Simulation summary

Al2CoRu (space group P4/mmm, tetragonal), under +4.5% shear between [110] and [001]
functional: LAK
N(E) within ~0.2 eV of EF: 0.428 states/eV per atom
⟨vF⟩: 5.004 10⁵ m/s
energy relative to the unstrained structure: 10.96 meV/atom
σ_shear: 6.147 GPa

Sn5S2Se2Te (space group Imm2)
functional: LDA
mean atomic volume: 26 Å³ per atom

ordered Hf0.25Zr0.75N (space group P4/mmm, tetragonal)
functional: RPBE
remark: doubtful: it includes the strain energy of another functional's geometry
heat of formation: -1.8 eV/atom

CdPbF4 (space group P4/mmm, tetragonal), +3% strain along [110], no Poisson relaxation
functional: GLLB-SC
theoretical direct band gap: 5.726 eV

Sc2NBr3 (space group Ibam, orthorhombic), at 3 gigapascals
functional: PBEsol
remark: doubtful
average electron effective mass: 1.58 mₑ

SnPdNi2 (space group Fm-3m, cubic), same cell size and shape as Ni2AuSn
functional: MACE-MPA-0 (machine-learned potential)
single-crystal elastic constant C11: 116.2 GPa
single-crystal elastic constant C12: 117.1 GPa
single-crystal elastic constant C44: 69.62 GPa

Cs2SnBr6 (space group Fm-3m), on the lattice of Cs2SnI6
functional: PBEsol
G_Hill: 1.00 GPa
aggregate Young's modulus Y (VRH): 2.58 GPa
single-crystal elastic constant C11: 5.13 GPa
single-crystal elastic constant C12: 0.47 GPa
single-crystal elastic constant C44: 0.52 GPa

cubic perovskite AlLaO3, -1.5% isotropic strain within the (001) plane
functional: HSE06@PBE
theoretical direct band gap: 5.131 eV
experiment: unstrained AlLaO3 (R-3c): band gap = 5.6 eV (single crystal, optical measurement)